Calculated properties

Experiment gives InGaO3 (β-Ga2O3 type, C2/m) a band gap of 3.3 eV (approximate).
Q: What does SCAN give for InGaO3 (R3c)?
A: The calculated E_g^dir is 2.564 eV.

Q: What does PBE give for tetragonal ordered Ta0.75Nb0.25Ru (I4/mmm) (+1.2% uniaxial strain along [001])?
A: The DOS near E_F (about ±0.2 eV) is 0.862 states/eV per atom and the uniaxial stress (tension positive) is 2.431 GPa.

Q: What does GLLB-SC give for a 2D sheet of tin lead bismuth telluride (SnPbBi4Te8) (remark: doubtful: the gap is so narrow that the bands may be inverted)?
A: The hole effective mass m_h* harmonically averaged over directions is 0.473 m_e.

Q: What does SevenNet-l3i5 (machine-learned potential) give for tetragonal Ru2Cu3Al5 intermetallic (P4/mmm)?
A: The heat of formation is -0.47 eV atom⁻¹.

Q: What does PBEsol give for orthorhombic HfSnSi2O8 (Pmmm) (remark: without LO-TO splitting)?
A: The highest-frequency Γ mode without LO–TO splitting is 926 cm⁻¹.

Task: estimate the PET-OMat-S (machine-learned potential) result for trigonal tungsten niobium aluminum carbide (WNbAlC) (P-3m1).
Answer: K_0 182 GPa

Q: What does PBEsol give for CoPt2Ni3Si6 (P4mm)?
A: The lattice constant a is 3.228 Å, the c lattice constant is 14.28 Å, the calculated density is 8.858 g cm⁻³, the mean NN distance is 2.327 Å, the min. Si–1NN distance is 2.235 Å and the first-shell Si bond distance (max.) is 2.812 Å.

Q: What does PBE give for monoclinic cobalt cadmium zinc oxide (Co2CdZnO4) (Cm) (remark: not the ground state)?
A: The maximum atom-resolved spin moment is 2.370 Bohr magnetons.

Task: estimate the PBE+U result for rhombohedral Mn3Cu2TeO8 (R-3m).
Answer: heat of formation -1.56 eV atom⁻¹

Experiment gives unstrained MnS (α, Fm-3m) an ordered moment of 5 μB (for Mn, 4.2 K).
Q: What does MS2 give for MnS (R-3m) (+3.6% biaxial strain in the (0001) plane)?
A: The hole effective mass m_h* harmonically averaged over directions is 0.339 m_e and the maximum atom-resolved spin moment is 4.173 Bohr magnetons.

Task: estimate the PBE+D3(BJ) result for trigonal ordered ScTe0.5Se0.5 (P3m1) (-0.75% uniaxial strain along [1-100]).
Answer: DOS near E_F (about ±0.4 eV) 0.592 states/eV per atom, energy difference ΔE with respect to the unstrained lattice 0.347 meV atom⁻¹ and uniaxial stress (tension positive) -0.579 GPa

Q: What does vdW-DF-cx give for GeSi4C5 (R3m)?
A: The DOS near E_F (about ±0.2 eV) is 0.171 states/eV per atom.

Q: What does PET-OMat-S (machine-learned potential) give for pyrochlore indium digermanate (-1% biaxial strain in the (001) plane)?
A: The energy difference ΔE with respect to the unstrained lattice is 2.732 meV atom⁻¹ and the average in-plane stress (σ_xx + σ_yy)/2 (tensile > 0) is -4.069 GPa.

Q: What does PBEsol give for GaAl2As3 (P3m1) (on the lattice of GaAl2P3)?
A: The K_0 is 115 GPa.

Task: estimate the PET-OMat-S (machine-learned potential) result for FeCo2Ni (P-6m2).
Answer: heat of formation 0.03 eV atom⁻¹

Q: What does HSEsol give for a 2D sheet of ZrSSe (on the lattice of MoSSe)?
A: The calculated bandgap is 0.00 eV.

Task: estimate the PET-MAD-S 1.6 (machine-learned potential) result for monoclinic Ru2CuAl6 intermetallic (C2/m) (+4.5% shear strain between [010] and [100]).
Answer: energy difference ΔE with respect to the unstrained lattice 10.68 meV atom⁻¹ and σ_shear 5.556 GPa

Task: estimate the LDA result for Cu2SSe (P-6m2) (at 4 GPa).
Answer: DOS near E_F (about ±0.2 eV) 0.616 states/eV per atom and mean Fermi speed 5.080 10⁵ m/s

Task: estimate the GW (G0W0 from PBE) result for trigonal lutetium gallium oxide (LuGaO3) (P3m1) (-1.2% biaxial strain in the (0001) plane) (remark: doubtful).
Answer: calculated E_g^dir 0.260 eV

Task: estimate the SCAN result for TaW5N6 (Pm) (+1.6% biaxial strain in the (001) plane).
Answer: DOS near E_F (about ±0.4 eV) 0.447 states/eV per atom

Task: estimate the RPBE result for orthorhombic silver(I) sulfide (Cmcm) (-0.5% biaxial strain in the (001) plane).
Answer: energy difference ΔE with respect to the unstrained lattice 0.250 meV atom⁻¹ and average in-plane stress (σ_xx + σ_yy)/2 (tensile > 0) -0.365 GPa

Task: estimate the WC result for MnP-type nickel monosilicide (+2.4% biaxial strain in the (001) plane).
Answer: DOS near E_F (about ±0.2 eV) 0.260 states/eV per atom

Task: estimate the r2SCAN result for cubic Ti3Cu intermetallic (Pm-3n).
Answer: heat of formation -0.05 eV atom⁻¹

Measurements on SiO2 (P3221) find a shear modulus of 44.3 GPa (295 K, Voigt-Reuss-Hill average of measured elastic constants), a Young's modulus of 76 GPa (quartz, single crystal, whisker, along whisker axis), a Poisson's ratio of 0.077 (quartz) and a longitudinal speed of sound of 5900 m/s (quartz).
Q: What does PBEsol give for quartz (silicon dioxide) (P3221)?
A: The G_H is 39.53 GPa, the Young's modulus (Voigt–Reuss–Hill average) is 82.15 GPa, the ΔE relative to Ima2 is -2.81 meV atom⁻¹, the polycrystalline Poisson's ratio ν (Hill average) is 0.039 and the v_L (polycrystal) is 5.653 km/s.

Q: What does rSCAN give for PtZn2 (Fm-3m)?
A: The heat of formation is -0.38 eV atom⁻¹.

Task: estimate the PBEsol result for orthorhombic barium strontium zirconium oxide (BaSrZr2O6) (Pmm2) (at 3 GPa) (remark: doubtful).
Answer: hole effective mass m_h* harmonically averaged over directions 1.216 m_e

Task: estimate the PBE+D3(BJ) result for a sheet of In2GaSe4 (-1.5% biaxial strain in its plane) (remark: doubtful).
Answer: WF 4.07 eV

Task: estimate the PBEsol result for rhombohedral ordered Sn0.1Si0.4Ge0.5 (R3m) (-1.5% biaxial strain in the (0001) plane).
Answer: lattice constant a 3.931 Å, c lattice constant 49.45 Å, calculated density 4.474 g cm⁻³, mean NN distance 2.408 Å, min. Sn–1NN distance 2.531 Å and first-shell Sn bond distance (max.) 2.630 Å

Q: What does PET-OMat-S (machine-learned potential) give for rhombohedral In2B3Sb5 (R3m) (remark: without LO-TO splitting)?
A: The highest-frequency Γ mode without LO–TO splitting is 584 cm⁻¹.

Task: estimate the CHGNet 0.3.0 (machine-learned potential) result for half-Heusler TaFeSb (F-43m) (-1.5% uniaxial strain along [110]).
Answer: atomic volume 17.9 Å³ per atom

Q: What does MACE-MPA-0 (machine-learned potential) give for monoclinic hafnium tungsten oxide (HfWO4) (Pc) (-0.5% biaxial strain in the (001) plane)?
A: The energy difference ΔE with respect to the unstrained lattice is 0.571 meV atom⁻¹ and the average in-plane stress (σ_xx + σ_yy)/2 (tensile > 0) is -1.488 GPa.

Task: estimate the PBEsol result for tetragonal ordered Mg0.5Cd0.5Se (I-42d).
Answer: K_0 50 GPa